{"compound": "Sr6In4Pb", "space_group": "P4/mmm", "method": "r2SCAN", "E_form [eV atom⁻¹]": -0.55}
{"compound": "GaGeTe", "space_group": "R-3m", "system": "temperature: 600, doping: 20", "method": "r2SCAN", "two-signed Seebeck coefficient S (T = 600 K) [μV K⁻¹]": 0}
{"compound": "BaGa2Te4", "space_group": "Cccm, orthorhombic", "system": "temperature: 300, grain: 50", "method": "Boltzmann equation in r2SCAN", "BTE-calculated mean phonon thermal conductivity κph at 300 K using the r²SCAN functional [W m-1 K-1]": 1.56, "r2SCAN κph at 300 K for a crystallite size of 50 nm [W m-1 K-1]": 1.0}
{"compound": "LiZnNb3O9", "space_group": "P3c1, trigonal", "method": "at 0 K, r2SCAN", "largest clamped electro-optic coefficient [pm/V]": 33.13, "n³r^S in the optimum orientation [pm/V]": 381.9, "highest ratio of constant-strain n³r to relative permittivity along the field [pm/V]": 10.11}
{"compound": "enargite-type Cu3PSe4", "method": "an independent-particle absorption spectrum (r2SCAN+rVV10, shifted to HSE06's gap)", "IPA optical dielectric constant": 10.42, "independent-particle birefringence Δn in the long-wavelength limit": 0.053, "independent-particle refractive index in the long-wavelength limit": 3.23, "spread of the absorption onset energy E_onset between polarisations [eV]": 0.19, "calculated absorption onset offset E_onset − Eg [eV]": 0.07}
{"compound": "Sc2WO6", "space_group": "P21212, orthorhombic", "method": "DD-r2SCANH with spin-orbit coupling", "calculated bandgap energy [eV]": 5.11}
{"compound": "Ag3PS4", "space_group": "I-42m, tetragonal", "method": "DD-r2SCANH with spin-orbit coupling", "calculated bandgap energy [eV]": 2.39, "measured": "Ag3PS4 (Pmn21): band gap 2.43 eV (powder, diffuse reflectance)"}
{"compound": "Y2CBr2", "space_group": "R-3m, rhombohedral", "method": "HSE06+D3", "calculated bandgap energy [eV]": 1.56}
{"compound": "LaF3", "space_group": "P63/mmc", "method": "r2SCAN", "mean refractive index change per unit pressure [10⁻³ per GPa]": 2.01, "maximum stress-optic coefficient [per TPa]": 7.34, "highest AO figure of merit for longitudinal acoustic waves [10⁻¹⁵ s³/kg]": 1.16, "maximum n⁷p²/(ρv) for Brillouin scattering [10⁻⁹ m² s/kg]": 16.3}
{"compound": "RaTiO3", "space_group": "P63/mmc, hexagonal", "method": "HSE06", "calculated min. direct gap [eV]": 3.33, "density ρ [g cm⁻³]": 6.92, "ΔE vs. competing phases [meV/atom]": 90}
{"compound": "Mg2NbN3", "space_group": "P-1, triclinic", "method": "r2SCAN, of the electrons alone, at long wavelengths", "index of refraction": 2.811, "linear birefringence": 0.461}
{"compound": "Ca3MgSi2", "space_group": "Pmc21", "method": "r2SCAN+rVV10", "total magnetic moment per atom [Bohr magnetons per atom]": 0.00}
{"compound": "Mg4Pt5ZnGe5", "space_group": "I-4m2, tetragonal", "method": "r2SCAN, for the best-conducting or the mean polarisation", "remark": "above a zero of ε1 at 2.87 eV that is too damped to count", "ħω_p of the lowest plasmon (most conductive polarisation or polarisation average) [eV]": 17.16}
{"compound": "KLiPdAs2", "space_group": "Cmcm, orthorhombic", "method": "r2SCAN+rVV10", "total magnetic moment per atom [Bohr magnetons per atom]": 0.00}
{"compound": "RhTe", "space_group": "P63/mmc, hexagonal", "method": "r2SCAN", "density ρ [g cm⁻³]": 9.58, "E_coh [eV atom⁻¹]": 4.20, "DOS at the Fermi level [per eV per atom]": 0.58}
{"compound": "LaSiH", "space_group": "Cmcm", "method": "r2SCAN", "r2SCAN square-wire resistivity ρ (w = 8 nm, T = 300 K) [uOhm cm]": 51.8}
{"compound": "BaPbHf2S6", "space_group": "Pmn21, orthorhombic", "method": "r2SCAN+rVV10", "total magnetic moment per atom [Bohr magnetons per atom]": 0.00}
{"compound": "Si2O3F2", "space_group": "Fdd2, orthorhombic", "method": "r2SCAN+rVV10", "total magnetic moment per atom [Bohr magnetons per atom]": 0.00}
{"compound": "Hg2BO3", "space_group": "P-1", "method": "r2SCAN+D4", "total magnetic moment per atom [Bohr magnetons per atom]": 0.00}
{"compound": "Na5Br2Cl3", "space_group": "R-3m, rhombohedral", "method": "DD-RSH-CAM with spin-orbit coupling", "calculated DD-RSH-CAM direct–fundamental gap difference Eg,dir − Eg [eV]": 0.00}
{"compound": "KHgBi", "space_group": "P63/mmc", "method": "HSE06", "calculated bandgap energy [eV]": 0.00}
{"compound": "K4LiTa3O10", "space_group": "P63mc, hexagonal", "method": "r2SCAN", "calculated bandgap energy [eV]": 3.15}
{"compound": "LiHo(CO3)2", "space_group": "R-3, rhombohedral", "method": "r2SCAN", "E_form [eV atom⁻¹]": -2.30}
{"compound": "Pa2Re3Al9", "space_group": "Cmcm, orthorhombic", "method": "r2SCAN", "density ρ [g cm⁻³]": 8.84, "ΔE vs. competing phases [meV/atom]": 17, "E_coh [eV atom⁻¹]": 5.15, "DOS at the Fermi level [per eV per atom]": 0.32}